Computed values

* LiNbO3-type ZnSnO₃ (R3c): GGA-PBEsol theoretical band gap 1.20 eV [measured: band gap 3.4 eV]
* LiScFe2O4 (P4/mmm): HSE03 theoretical band gap 0.00 eV
* GeSnS₂Se₂, isolated sheet: LDA theoretical band gap 0.35 eV
* LuScTa2O8 (P2), -1% uniaxial strain along [001]: GGA-PBE theoretical band gap 4.14 eV
* CdS (P63/mmc), +2% uniaxial strain along [11-20], other dimensions held: GGA-PBEsol theoretical band gap 0.54 eV [measured: unstrained CdS (phase not stated): band gap 2.43 eV (298 K, direct, bulk value)]
* PbSnO₂ (P4mm), +2% uniaxial deformation along [001]: HSE06@PBE theoretical band gap 1.18 eV
* RbLi₄La (P6/mmm), under uniaxial strain of -3% in the [0001] direction, other dimensions fixed: GGA-PBEsol theoretical band gap 0.00 eV
* Na4SeSO8 (F222): optB86b-vdW theoretical band gap 3.97 eV
* InLiH₂F₂ (R3m), at 8 GPa: AM05 theoretical band gap 2.00 eV
* GaAl₃As₄ (Amm2): HSE06@PBE theoretical band gap 1.88 eV [measured: Ga0.25Al0.75As (alloy, F-43m): band gap 2.0 eV (300 K, indirect, Schottky barrier photoresponse)]
* cassiterite (SnO₂), (001)-plane biaxial strain: -0.8%: revTPSS theoretical band gap 1.07 eV [measured: unstrained SnO2 (P42/mnm): band gap 3.59 eV]
* K4HgP2 (R-3m): r²SCAN theoretical band gap 1.35 eV